DFT results

We ran DFT-PBEsol on HfPdSi [No. 62] and found that its mean atomic volume is 15.7 Å3/atom. Experimentally, HfPdSi (Pnma) has a volume of 16.05 Å³/atom (diffraction).
We ran DFT-HSE06 on the (11-20) facet of Cd2AsBr [No. 156] (8.9 Å film) and found that its calculated lowest direct bandgap is 1.555 eV.
We ran PET-OMat-S (machine-learned potential) on Ir3Ni2PtCu3 [No. 157] and found that its mean atomic volume is 13.2 Å3/atom.
We ran DFT (LDA) on ordered Sr0.6Ca0.4O [No. 12] and found that its calculated max. energy gap near EF is 3.206 eV and its calculated energy separation between the highest filled and lowest empty states is 3.206 eV.
We ran PET-MAD-S 1.6 (machine-learned potential) on the (11-20) facet of ordered In0.5Al0.5Sb [No. 160] (4.5 Å film) and found that its surface energy γ is 0.46 J m⁻².
When the (100) facet of AgAuPdSn [No. 31] (9.4 Å film) is calculated with rSCAN, the density of states within about 0.2 eV of the Fermi energy is 0.391 states/eV per atom.
When the (110) surface of stishovite (SiO2) [P42/mnm] (14.8 Å film) is calculated with HSE06@PBE, the calculated bandgap is 6.00 eV. In experiments on bulk SiO2 (P42/mnm), the optical gap is 8.75 eV (single crystal, 290 K, optical absorption threshold).
We ran DFT-PBE on a neutral vacancy on the N sublattice (VN) in ordered Al0.75In0.25N [No. 215] (32-atom cell) (remark: doubtful: the moment doesn't fit the electron count, so bands are partly filled on this k-mesh) and found that its total spin magnetic moment of the cell is 0.601 μ_B and its largest atomic spin magnetic moment is 0.030 μ_B.
We ran MS2 on ordered Mg0.25Cd0.5Zn0.25Te [No. 8] (remark: doubtful: it includes the strain energy of another functional's geometry) and found that its formation energy is -0.51 eV per atom.
We ran vdW-DF-cx on Sn substituting for Sb (SnSb) in Li2RuSb2 [No. 63] (25% Sn) and found that its density of states within about 0.4 eV of the Fermi energy is 0.579 states/eV per atom.
We ran SevenNet-l3i5 (machine-learned potential) on a neutral vacancy on the N sublattice (VN) in rock-salt ZrN (32-atom cell, Zr-rich) and found that its formation enthalpy is -0.38 eV.
When a neutral vacancy on the Si sublattice (VSi) (next to 6 Ni and 3 Pd) in PdNiSi [No. 157] (27-atom cell) is calculated with AM05, the density of states within about 0.4 eV of the Fermi energy is 0.466 states/eV per atom.